Simulation summary

[DFT-r2SCAN] Au2Ag5 [C2/m]: lowest optical phonon at the zone centre (negative if imaginary) = 65.40 cm⁻¹
[MACE-MPA-0 (machine-learned potential)] Al3 C2 N1 Ti6 [Cm], (010)-plane biaxial strain: +2.4%: energy relative to the unstrained cell = 13.84 meV/atom, mean in-plane stress, positive in tension = 6.530 GPa
[DFT-PBEsol] YInSTe [R3m]: static permittivity = 24.7
[DFT-r2SCAN] LaZrCo2Si2 [P-3m1], -3% biaxial strain in the (0001) plane: calculated band gap = 0.00 eV
[DFT-r2SCAN] cubic double perovskite Sr2AlTaO6, (110)-plane biaxial strain: +1%: density = 6.646 g/cm³, mean distance to the nearest neighbour = 2.093 Å, shortest distance from O to its first shell of neighbours = 1.917 Å, longest distance from O to its first shell of neighbours = 1.992 Å, strain normal to the (110) plane = -0.583 %
[SevenNet-0+D3(BJ) (machine-learned potential)] cubic GaAs, (110)-plane biaxial strain: +1%: energy relative to the unstrained cell = 1.542 meV/atom, mean in-plane stress, positive in tension = 1.074 GPa
[DFT-PBEsol] orthorhombic LaGaO3, biaxially strained by +1.5% in the (001) plane, cell otherwise fixed: static permittivity = 29.6 [experiment: LaGaO3 (Pnma): static permittivity = 27 (by microwave measurement, on a polycrystal)]
[DFT-r2SCAN] Cd5Se3Te2 [R3m], +1.5% uniaxial strain along [0001], other dimensions held: calculated band gap = 0.53 eV [experiment: CdSe0.6Te0.4 (hexagonal, P63mc): band gap = 1.55 eV (film, optical absorption)]
[DFT (LDA)] Au6 Cu1 Zn2 [P-1]: density of states within about 0.4 eV of the Fermi level = 0.273 states/eV per atom
[GFN1-xTB (tight binding)] SiGe [Imm2], at 2 GPa: volume = 23.7 Å³ per atom
[DFT-r2SCAN] B2 MnPd [Pm-3m], (001)-plane biaxial strain: -2.4% (remark: not the ground state; without LO-TO splitting): top optical phonon = 210 cm⁻¹
[PET-OMat-S (machine-learned potential)] TiCu2Al [Fm-3m], +1.6% biaxial strain in the (001) plane, other dimensions held: lowest optical phonon at the zone centre (negative if imaginary) = 130.9 cm⁻¹
[DFT-HSE06] As1 Be1 Li1 [P6_3/mmc]: calculated band gap = 0.00 eV
[DFT-PBEsol] Ge2TeS2 [Cc]: volume = 33.1 Å³ per atom
[DFT-r2SCAN] F6 Nb1 Zn1 [P312], pressurized to 15 GPa: change in volume = -15.59 %
[LDA (VWN)] Ge1 La2 Ru2 Si1 [P4mm], pressurized to 4 GPa: density of states within about 0.2 eV of the Fermi level = 0.753 states/eV per atom